FeCu2Ga3 (space group P4/mmm) was studied in DFT (PBEsol), where its density ρ equals 8.637 g/cm^3, its mean distance to the closest neighbouring atom equals 2.519 angstrom, its unit cell dimension a equals 2.939 angstrom, its lattice constant c equals 8.728 angstrom and its mean distance between the copper site and the 8 closest atoms equals 2.573 angstrom. Within DFT (PBEsol), Ba2UCrO6 (space group Fm-3m) is found to have a density ρ of 7.844 g/cm^3, a mean distance to the closest neighbouring atom of 2.185 angstrom, a unit cell dimension a of 8.240 angstrom and a mean distance between the chromium site and the 6 closest atoms of 1.983 angstrom. When Ba2UCrO6 (Fm-3m) is measured, a = 8.297 Å (experimental value quoted from Galasso). Mn3S2Te (space group P63mc) was studied in HSE06 hybrid DFT, where its density ρ equals 3.807 g/cm^3, its mean distance to the closest neighbouring atom equals 2.504 angstrom, its unit cell dimension a equals 4.195 angstrom, its lattice constant c equals 20.41 angstrom and its mean distance between the manganese site and the 4 closest atoms equals 2.571 angstrom. Sc4PtAuAg6 (space group I4mm) was studied in r2SCAN meta-GGA, where its density ρ equals 9.212 g/cm^3, its mean distance to the closest neighbouring atom equals 2.841 angstrom, its unit cell dimension a equals 4.980 angstrom, its lattice constant c equals 17.72 angstrom and its mean distance between the platinum site and the 10 closest atoms equals 2.888 angstrom.